Computed values

revPBE gives Cs2CuCl4 in Pnma, No. 62 (remark: in its own antiferromagnetic order) a magnetization M of 0.0 μ_B/atom. Experimentally, Cs2CuCl4 (I4/mmm) has a saturation moment per atom of 0.1457 μB (along c, 2 K, magnetometry).

vdW-DF3-opt2 predicts that ilmenite-type NiTiO3 (remark: in its own antiferromagnetic order) has a magnetization M of 0.0 μ_B/atom. Experiment gives NiTiO3 (R-3) a saturation moment per atom of 0.446 μB (in a saturating field, 1.5 K, pulsed-field magnetisation).

HSE06 gives TbFeO3 in Pnma (remark: in its own antiferromagnetic order; 4f moments left out) a magnetization M of 0.0 μ_B/atom.

r²SCANh gives CuAl2O4 in Fd-3m, No. 227 (remark: in its own antiferromagnetic order) a magnetization M of 0.0 μ_B/atom.

rev-vdW-DF2 gives USi3 in Pm-3m, No. 221 a magnetization M of 0.0 μ_B/atom.

vdW-DF2 gives perovskite KNiF3 in Pm-3m (remark: in its own antiferromagnetic order) a magnetization M of 0.0 μ_B/atom.

HSE06 gives Cr5B3 in I4/mcm, No. 140 a magnetization M of 0.8 μ_B/atom.

revPBE gives blue vitriol (CuSO4·5H2O) (remark: it relaxed far from the starting structure) a magnetization M of 0.0 μ_B/atom.